Computed values

Within GFN1-xTB (tight binding), SC16 aluminum arsenide is found to have a transverse sound velocity vt of the polycrystalline aggregate of 2.842 km s⁻¹ and a Debye temperature ΘD from the average sound velocity of 350.8 K. As measured, AlAs (sphalerite, F-43m) has a Debye temperature of 400 K.
MoN2Ti (#187) was studied in PET-OMat-S (machine-learned potential), where its transverse sound velocity vt of the polycrystalline aggregate equals 5.040 km s⁻¹ and its Debye temperature ΘD from the average sound velocity equals 774.4 K.
AlGa3In2P6 (#156) was studied in PBEsol, where its transverse sound velocity vt of the polycrystalline aggregate equals 3.221 km s⁻¹ and its Debye temperature ΘD from the average sound velocity equals 381.4 K.
Within PBE, AlCoCu (#47) is found to have a transverse sound velocity vt of the polycrystalline aggregate of 3.228 km s⁻¹ and a Debye temperature ΘD from the average sound velocity of 441.5 K.
Within r2SCAN, 4H-silver (#194) (initialized in the P63/mmc phase) is found to have a transverse sound velocity vt of the polycrystalline aggregate of 1.719 km s⁻¹ and a Debye temperature ΘD from the average sound velocity of 222.9 K. Experimentally, Ag (Fm-3m) has a transverse speed of sound of 1660 m/s, or 1.66 km/s and a Debye temperature of 225 K (compiled low-temperature limit).
AuS (gold monosulfide) (#216) was studied in PBE, where its transverse sound velocity vt of the polycrystalline aggregate equals 0.700 km s⁻¹ and its Debye temperature ΘD from the average sound velocity equals 83.83 K.
Within r2SCAN, Al (aluminum) is found to have a transverse sound velocity vt of the polycrystalline aggregate of 3.807 km s⁻¹ and a Debye temperature ΘD from the average sound velocity of 504.3 K. As measured, it has a transverse speed of sound of 3111 m/s (isotropic, derived from tabulated elastic moduli) and a Debye temperature of 398 K (representative value).
BiFeO3 (bismuth ferrite) (#161) (at 5 GPa) was studied in r2SCAN+rVV10, where its transverse sound velocity vt of the polycrystalline aggregate equals 2.485 km s⁻¹ and its Debye temperature ΘD from the average sound velocity equals 365.1 K.
Within MACE-MPA-0 (machine-learned potential), Ge2O8SiSn (#47) is found to have a transverse sound velocity vt of the polycrystalline aggregate of 4.574 km s⁻¹ and a Debye temperature ΘD from the average sound velocity of 702.5 K.
titanium dioxide-II (#60) was studied in PBEsol, where its transverse sound velocity vt of the polycrystalline aggregate equals 4.494 km s⁻¹ and its Debye temperature ΘD from the average sound velocity equals 692.8 K. Measurements on TiO2 (phase not stated) find a transverse speed of sound of 5.13 km/s (298 K). Measurements on TiO2 (rutile, P42/mnm) find a Debye temperature of 778.1 K (298 K, from elastic constants, Hill average of single-crystal elastic constants, resonance).
Within PET-MAD-S 1.6 (machine-learned potential), zinc-blende SiSn is found to have a transverse sound velocity vt of the polycrystalline aggregate of 2.483 km s⁻¹ and a Debye temperature ΘD from the average sound velocity of 273.8 K.
Hg3Mg3Se8Zn2 (#35) was studied in PBEsol, where its transverse sound velocity vt of the polycrystalline aggregate equals 1.731 km s⁻¹ and its Debye temperature ΘD from the average sound velocity equals 195.4 K.
CuAu-ordered GaInSb2 (#115) was studied in MACE-MPA-0+D3(BJ) (machine-learned potential), where its transverse sound velocity vt of the polycrystalline aggregate equals 1.917 km s⁻¹ and its Debye temperature ΘD from the average sound velocity equals 202.0 K.
Within PBE+D3(BJ), Sb (Im-3m) is found to have a transverse sound velocity vt of the polycrystalline aggregate of 1.828 km s⁻¹ and a Debye temperature ΘD from the average sound velocity of 204.5 K. Measurements on Sb (R-3m) find a transverse speed of sound of 1.73 km/s (293 K) and a Debye temperature of 220 K (calorimetric).
Within PBE+D3(BJ), BiSe (bismuth monoselenide) (#14) is found to have a transverse sound velocity vt of the polycrystalline aggregate of 1.196 km s⁻¹ and a Debye temperature ΘD from the average sound velocity of 129.3 K.
Within r2SCAN, AuCuO2Tl2 (#12) is found to have a transverse sound velocity vt of the polycrystalline aggregate of 0.754 km s⁻¹ and a Debye temperature ΘD from the average sound velocity of 90.72 K.
InN3ScY (#63) was studied in PET-OMat-S+D3(BJ) (machine-learned potential), where its transverse sound velocity vt of the polycrystalline aggregate equals 4.205 km s⁻¹ and its Debye temperature ΘD from the average sound velocity equals 592.6 K.
Ti3CN2 (C2/m) (C2/m order) was studied in PET-OMAD-S (machine-learned potential), where its transverse sound velocity vt of the polycrystalline aggregate equals 5.845 km s⁻¹ and its Debye temperature ΘD from the average sound velocity equals 910.8 K.
Within PBE, TaW2 (Fmmm) is found to have a transverse sound velocity vt of the polycrystalline aggregate of 2.459 km s⁻¹ and a Debye temperature ΘD from the average sound velocity of 320.5 K.
Within r2SCAN, Ag2BaTe4Zr (#35) is found to have a transverse sound velocity vt of the polycrystalline aggregate of 1.330 km s⁻¹ and a Debye temperature ΘD from the average sound velocity of 134.9 K.
Au3S2TaTe2 (#35) was studied in LDA, where its transverse sound velocity vt of the polycrystalline aggregate equals 1.565 km s⁻¹ and its Debye temperature ΘD from the average sound velocity equals 174.4 K.
Within PBE, ZrGeO4 (zirconium germanate) (#14) is found to have a transverse sound velocity vt of the polycrystalline aggregate of 4.225 km s⁻¹ and a Debye temperature ΘD from the average sound velocity of 623.8 K.
GeO6Pb2Zr (#38) was studied in PBEsol, where its transverse sound velocity vt of the polycrystalline aggregate equals 2.235 km s⁻¹ and its Debye temperature ΘD from the average sound velocity equals 313.2 K.
CrMo2Zr (#10) was studied in PBE, where its transverse sound velocity vt of the polycrystalline aggregate equals 2.693 km s⁻¹ and its Debye temperature ΘD from the average sound velocity equals 356.7 K.
Within PBEsol, CNNbV (#187) is found to have a transverse sound velocity vt of the polycrystalline aggregate of 4.065 km s⁻¹ and a Debye temperature ΘD from the average sound velocity of 603.0 K.
Ga2AlAs3 (I-4m2) was studied in PBEsol, where its transverse sound velocity vt of the polycrystalline aggregate equals 2.961 km s⁻¹ and its Debye temperature ΘD from the average sound velocity equals 345.4 K.
Within PBEsol, AuTh (#63) is found to have a transverse sound velocity vt of the polycrystalline aggregate of 1.339 km s⁻¹ and a Debye temperature ΘD from the average sound velocity of 153.9 K.
open-framework silicon (Si24) (#63) was studied in PET-OMat-S (machine-learned potential), where its transverse sound velocity vt of the polycrystalline aggregate equals 4.622 km s⁻¹ and its Debye temperature ΘD from the average sound velocity equals 545.0 K. Measurements on Si (Fd-3m) find a transverse speed of sound of 5.32 km/s (298 K, quasi-isotropic). Measurements on Si (cubic, Fd-3m) find a Debye temperature of 645 K (single crystal).
Ga2AlAs2P (I-4m2) was studied in PBE, where its transverse sound velocity vt of the polycrystalline aggregate equals 3.202 km s⁻¹ and its Debye temperature ΘD from the average sound velocity equals 373.2 K.
Within r2SCAN, TaW (#65) is found to have a transverse sound velocity vt of the polycrystalline aggregate of 1.976 km s⁻¹ and a Debye temperature ΘD from the average sound velocity of 259.2 K.
Within PBEsol, YScAl2N4 (C2/m) is found to have a transverse sound velocity vt of the polycrystalline aggregate of 4.927 km s⁻¹ and a Debye temperature ΘD from the average sound velocity of 743.1 K.
Ga5In3N8 (#156) was studied in PBE, where its transverse sound velocity vt of the polycrystalline aggregate equals 3.482 km s⁻¹ and its Debye temperature ΘD from the average sound velocity equals 487.0 K.